r2SCAN meta-GGA predicts that L12 niobium trialuminide has a shear modulus of 77 GPa and a Young's modulus of 195 GPa.
r2SCAN meta-GGA predicts that the (0001) facet of Li<sub>3</sub>Ag<sub>3</sub>Sn<sub>2</sub> (R3m) has an adsorption energy of H by r2SCAN of 0.21 eV, an adsorption energy of Cl by r2SCAN of -1.82 eV and an adsorption energy of H less that of Cl by r2SCAN of 2.03 eV.
r2SCAN meta-GGA predicts that the Ne<sub>i</sub> defect in Hf<sub>5</sub>TiC<sub>5</sub> (C2/m) has a binding energy of one added Ne atom of -4.52 eV, a volume that one added Ne atom takes up of 7.3 Å³ and a change of the cell's net moment with one Ne atom added of 0.00 μB.
r2SCAN meta-GGA predicts that the (1110) facet of Mg<sub>2</sub>Cd<sub>3</sub>Se<sub>5</sub> (I-4m2) (remark: on (1 1 10), next to Cd and Se) has a barrier to splitting adsorbed H2 in r2SCAN of 1.46 eV, a barrier to splitting gaseous H2 in r2SCAN of 1.346 eV, an energy of H2's fragments side by side in r2SCAN of 1.15 eV and a transition-state energy for splitting H2 in r2SCAN of 1.35 eV.
r2SCAN meta-GGA gives LaRhGe (Pnma) a formation energy of -1.0 eV/atom.
r2SCAN meta-GGA predicts that MoPd7 (I4/mmm) (remark: the magnetic order is undecided) has a net magnetic moment of 0.0 μB/atom.
r²SCANh predicts that Rb<sub>4</sub>BiIn(IO<sub>3</sub>)<sub>10</sub> (C2) (spin-paired calculation) has a calculated least direct gap of 4.40 eV and a density of 5.11 g/cm³.
RPBE predicts that the (001) facet of ScTiGe<sub>4</sub> (Amm2) has an adsorption energy of whole N2 in RPBE of -0.24 eV.
G0W0 with spin-orbit coupling gives TaSbO<sub>4</sub> (Pbcn) a calculated band gap of 3.9 eV. Experimentally, TaSbO4 (Pna21) has a band gap of 3.7 eV (powder, diffuse reflectance).
evGW0 gives SrSi<sub>7</sub>P<sub>10</sub> (P1) a calculated band gap of 1.6 eV.
r²SCANh gives Sc<sub>17</sub>Ir<sub>6</sub>AsO<sub>36</sub> (P1) a calculated band gap with spin-orbit coupling of 3.11 eV, a density of 6.08 g/cm³ and an energy above competing phases of 85 meV/atom.
r²SCAN+rVV10 gives In<sub>3</sub>Sn (C2/m) a density of 7.39 g/cm³, a cohesive energy of 2.81 eV/atom and a states at Fermi level of 0.45 per eV per atom.
r2SCAN meta-GGA gives SrLaN<sub>2</sub> (C2/m) a bulk modulus of 50 GPa.
r2SCAN meta-GGA gives SrAuCd (Pnma) a formation energy of -0.7 eV/atom.
DD-r²SCANH with spin-orbit coupling gives MgSbF<sub>5</sub> (P2<sub>1</sub>/c) an excess of the least direct gap over the band gap by DD-r2SCANH of 0.00 eV.
r²SCAN+rVV10 gives the (001) surface of Bi2Se3 (C2/m) a surface energy of 0.1 J/m2.